Calculated properties

chalcopyrite AgAlTe₂ by HSE06+D3 => atomic volume 29.2 Å³ per atom; vs lab value: volume 29.31 Å³/atom (diffraction)
BaPbTe₂ (#166) by HSEsol => atomic volume 37.8 Å³ per atom